Simulation summary

In the lab, CuAl (body-centered orthorhombic) shows a band gap of 0 eV (metallic, no gap). When CuAl (P4mm) is calculated with HSEsol+SOC, the calculated electronic band gap is 0.00 eV.
We ran DSH on rhombohedral Mg2CdHg4S7 (R3m, #160) ((0001) biaxial strain, ε = +1.5%) and found that its calculated electronic band gap is 1.40 eV.
Experiment gives unstrained BaCu2GeS4 (P3121) a band gap of 2.47 eV (powder). When BaCu2GeS4 (P3121) (-0.8% biaxial strain in the (0001) plane) is calculated with PBEsol, the calculated electronic band gap is 1.09 eV.
When trigonal TaWS2Se2 (P3m1, #156) is calculated with LDA, the calculated electronic band gap is 0.00 eV.
We ran LDA on Mn2YBiO6 (R3) (on the lattice of Mg2YBiO6) and found that its calculated electronic band gap is 0.00 eV.
Experimentally, unstrained GeO2 (rutile, P42/mnm) has a band gap of 4.68 eV (10 K, optical absorption). We ran mBJ on rutile germanium dioxide (P4_2/mnm, #136) ((110) biaxial strain, ε = -0.75%) and found that its calculated electronic band gap is 3.93 eV.
When trigonal MgCd2Se3 (P3m1, #156) is calculated with MN12-SX, the calculated electronic band gap is 1.87 eV.
When tetragonal Y3ZnHgIn (I4/mmm, #139) is calculated with HSE12s, the calculated electronic band gap is 0.00 eV.